DFT results

Sc3Ru2IrAl3 in P-62m, #189, (10-10) slab, 5.9 Å film by DFT (LDA) (remark: doubtful: it includes the strain energy of another functional's geometry) => surface energy γ 1.89 J m⁻²
Pt2Sn in I4/mmm, #139, (100) slab, 5.9 Å film by DFT (r2SCAN) => surface energy γ 1.47 J m⁻²
GaSBr in Pmn2_1, #31, Pb_Ga center, 1 in 8 by rVV10 => substitutional energy 1.66 eV
melilite-type Be2Y2SiO7, (100) slab, 10.9 Å film by hybrid DFT (HSE06) => computed E_gap 5.56 eV
B6P2AsSb3 in P3m1, #156, v_B^{×} center (next to 3 As and 1 Sb), 48-atom cell by DFT (LDA) (remark: doubtful) => net μ_spin per cell 0.000 μB, maximum site-projected spin moment 0.000 μB
Pd4CuSn in C2/m, #12, v_Pd^{×} center (next to 2 Cu, 7 Pd and 3 Sn), 36-atom cell, from the pure elements by SOGGA (remark: doubtful: it includes the strain energy of another functional's geometry) => E_form 1.41 eV
D03 Fe3Ge by DFT (LDA) => average DOS within approximately ±0.4 eV of the Fermi level 0.937 states/eV per atom, spin polarisation of the electronic states near the Fermi level -0.72 %, maximum site-projected spin moment 2.532 μB [experiment: Fe3Ge (Pm-3m): ordered moment = 2.2 μB (for Fe, magnetization and Mossbauer spectroscopy)]
Pt3CuAl2 in P4/mmm, #123 by DFT-PBEsol => elastic stiffness constant C33 259.3 GPa, elastic stiffness constant C44 88.97 GPa, Voigt-Reuss-Hill Poisson ratio ν_VRH 0.340, longitudinal sound velocity vl (polycrystalline) 4.699 km/s, vt (polycrystal) 2.312 km/s, elastic Debye temperature θD 321.7 K